DFT results

Within DFT-PBEsol, B1 RbCl (external pressure of 2 GPa) is found to have an arithmetic mean of the Voigt and Reuss shear moduli of 9.54 GPa, an E$_{Hill}$ of 25.53 GPa, an elastic constant C$_{11}$ of 63.41 GPa, an elastic constant C$_{12}$ of 7.74 GPa and an elastic constant C$_{44}$ of 3.73 GPa. As measured, RbCl (Fm-3m) at ambient pressure has a shear modulus of 7.63 GPa and a C44 of 4.68 GPa. As measured, RbCl (NaCl structure, Fm-3m) at ambient pressure has a C11 of 36.34 GPa (single crystal, 298 K, adiabatic, ultrasonic) and a C12 of 6.15 GPa (single crystal, 298 K, adiabatic, ultrasonic). As measured, RbCl (cubic, Fm-3m) at ambient pressure has a Young's modulus of 21 GPa (polycrystal, 293 K).
Within DFT-PBEsol, Sc2AlN3 (I4/mmm) (+3% uniaxial strain along [001]) is found to have a volume of 11 Å³ per atom.
Na7LiSe4 (P-43m) was studied in DFT (LDA), where its CBM effective mass equals 0.23 m_0.
VTaTiC$_2$ (No. 160) was studied in DFT-r2SCAN, where its c-axis resistivity scaling figure of merit (ρ$_{0λ}$) equals 21.43 10⁻¹⁶ Ω m².